First-principles data

| Formula | Symmetry | Functional | Remark | Theoretical bandgap [eV] | measured |
|---|---|---|---|---|---|
| Hf3N4 | R-3m | DFT-HSE06 | - | 2.4 | Hf3N4 (cubic Th3P4 type, I-43d): band gap 1.8 eV (nearly direct; spectroscopy combined with theory, soft X-ray spectroscopy) |
| Cd2Al2O5 | Cc | DFT-HSE06 | - | 2.9 | - |
| NaAgF4 | Cmc21 | HSE06+D3 | - | 3.9 | - |
| La7Cu8RhO16 | P-1 | r²SCANh | - | 1.9 | - |
| Rb7Hg4TlTe4 | P-43m | DFT-HSE06 | - | 1.6 | - |
| Pb21IrV6O28(PO4)7 | R3 | DFT-HSE06 | - | 2.4 | - |
| Zn3SbTe2 | Imm2 | r²SCAN+rVV10 | - | 0.0 | - |
| Ba3SiO | Pnma | r²SCAN+rVV10 | - | 0.3 | band gap 0.62 eV (orthorhombic inverse perovskite, ceramic, 300 K, diffuse reflectance) |
| Ta4BTe8 | Pbam | DFT-HSE06 | - | 0.0 | - |
| Pa2ZrN3 | P63/mmc | DFT-r2SCAN | - | 0.0 | - |
| RbNbSe2 | R3m | DD-r²SCANH with spin-orbit coupling | - | 1.1 | - |
| Sc2Ge3Br12 | P-3 | DFT-HSE06 | - | 2.9 | - |
| LiYMgTe3 | P6322 | DFT-HSE06 | - | 2.0 | - |
| LuOF | R-3m | DFT-HSE06 | - | 6.9 | - |
| SrCa3O4 | Pm-3m | HSEsol | - | 4.9 | - |
| Mg2Ta2V2O9 | P-3c1 | DFT-HSE06 | - | 2.7 | - |
| CdBeSe2 | Pna21 | DFT-HSE06 | - | 2.9 | - |
| Sr2Bi3FeO12 | C2/m | DFT-r2SCAN | - | 1.6 | - |
| Li2MgCdTe2Br2 | Pmc21 | DFT-r2SCAN | - | 2.3 | - |
| Ba31TmO31N | C2/m | r²SCAN0 | 4f levels left out | 2.7 | - |
| Cu2MoO4 | Pn-3m | DFT-HSE06 | - | 4.0 | - |
| YScS3 | Pnma | DD-r²SCANH with spin-orbit coupling | - | 2.9 | - |
| K2Sc9Te12 | P-31m | r²SCAN+rVV10 | - | 0.0 | - |
| Na4Rh2As4F | P4/mnc | r²SCAN+rVV10 | - | 0.0 | - |